DFT results

According to WC, orthorhombic KC (No. 71) has a volume of 26 Å³/atom. Experiment gives KC (C2/m) a volume of 32.07 Å³/atom (diffraction).